When tetragonal AsBSi<sub>2</sub> (I-42d) (+0.75% biaxial strain in the (001) plane) is calculated with GGA-PBEsol, the volume is 16 Å³ per atom. We ran r²SCAN on orthorhombic CdHgSeTe (I2<sub>1</sub>2<sub>1</sub>2<sub>1</sub>) and found that its energy of formation is -0.4 eV per atom. When orthorhombic La<sub>2</sub>O<sub>5</sub>Ti (Cmcm) is calculated with r²SCAN (remark: doubtful), the mean electron mass is 1.72 electron masses. We ran LDA on ZnSiN2 (R-3m) and found that its elastic constant C13 is 105.0 GPa, its elastic constant C33 is 538.7 GPa, its elastic constant C44 is 80.01 GPa, its Poisson's ratio (Hill average) is 0.268, its longitudinal speed of sound in a polycrystal is 8.719 km/s and its transverse speed of sound in a polycrystal is 4.907 km/s. When monoclinic FO<sub>4</sub>Sc<sub>2</sub>Tl (C2/m) is calculated with GGA-PBEsol, the mean distance from the Sc site to its 8 nearest neighbours is 2.259 Å. We ran HSE on monoclinic InNbO<sub>4</sub> (P2/c) (+4.5% shear strain between [100] and [010]) (remark: without LO-TO splitting) and found that its top optical phonon is 829 cm⁻¹. In experiments on unstrained InNbO4 (P2/c), the highest zone-centre phonon is 817 cm⁻¹ (powder, Raman spectroscopy). When tetragonal MnS (I-4m2) is calculated with PBEsol+SOC, the net moment is 0.0 μB per atom. When Pb5S4Se (R-3m) is calculated with vdW-DF-cx, the energy of formation is -0.6 eV per atom. When InGa3AlP5 (R3m) is calculated with HSE, the calculated smallest direct gap is 2.014 eV. When monoclinic InLa<sub>2</sub>NaTe<sub>4</sub> (P2/m) is calculated with GGA-PBEsol (remark: doubtful), the static permittivity is 20. When Ag2Zn2AlGaTe6 (P1) (at 3 GPa) is calculated with GGA-PBEsol (remark: without LO-TO splitting), the top optical phonon is 343 cm⁻¹. We ran SevenNet-0 (machine-learned potential) on monoclinic B<sub>2</sub>Ba<sub>2</sub>O<sub>6</sub>Sr (C2/m) and found that its shear modulus (Hill average) is 29.82 GPa, its Young's modulus (Hill average) is 77.94 GPa, its Poisson's ratio (Hill average) is 0.307, its longitudinal speed of sound in a polycrystal is 4.745 km/s, its transverse speed of sound in a polycrystal is 2.504 km/s and its elastic Debye temperature is 336.2 K. We ran r²SCAN on NiPtH6 (R-3) and found that its energy of formation is 0.1 eV per atom. We ran r²SCAN on hexagonal Hf<sub>2</sub>NSc (P6<sub>3</sub>/mmc) (-1.2% uniaxial strain along [11-20]) (remark: without LO-TO splitting) and found that its top optical phonon is 491 cm⁻¹. We ran TASK on cubic CdSe (Fm-3m) (+1.2% biaxial strain in the (110) plane) and found that its calculated band gap is 0.5 eV. In the lab, unstrained CdSe (P63mc) shows a band gap of 1.75 eV (298 K). When triclinic Ag<sub>2</sub>Hg<sub>2</sub>P<sub>2</sub>S<sub>5</sub>Se<sub>3</sub> (P1) is calculated with r²SCAN, the density is 5.425 g/cm³, the mean distance to the nearest neighbour is 2.241 Å, the lattice constant a is 6.453 Å, the lattice constant b is 6.580 Å, the lattice constant c is 7.758 Å and the mean distance from S to its nearest neighbour is 2.055 Å.